Calculated properties

Compound & Symmetry & Theory & Result & expt. \\
\hline
β-gallium oxyhydroxide & - & HSE06 & calculated minimum direct band gap 5.20 eV & GaO(OH) (α, orthorhombic, Pnma): optical gap 5.27 eV (direct allowed, sol-gel film on quartz annealed at 300 C, UV-VIS absorption) \\
scandium oxyiodide (ScOI) & #12 & HSE06 & calculated minimum direct band gap 3.30 eV & - \\
PbSnF6 & #148 & HSE06 & calculated minimum direct band gap 7.07 eV; calculated E_gap with SO coupling 6.34 eV & - \\
Cs8Sb2O9 & C2/m & r²SCAN & calculated minimum direct band gap 1.50 eV & - \\
PbZnF6 & R-3 & HSE06 & calculated minimum direct band gap 4.13 eV & - \\
Li2PbCl6 & #149 & HSE06 & calculated minimum direct band gap 2.29 eV & - \\
KYZnTe3 & #63 & HSE06 & calculated minimum direct band gap 2.13 eV & - \\
Ge2SeS & #11 & HSE06 & calculated minimum direct band gap 1.58 eV & Ge2SeS (alloy, Pnma): smallest direct gap 1.38 eV (polarised absorption and photoreflectance) \\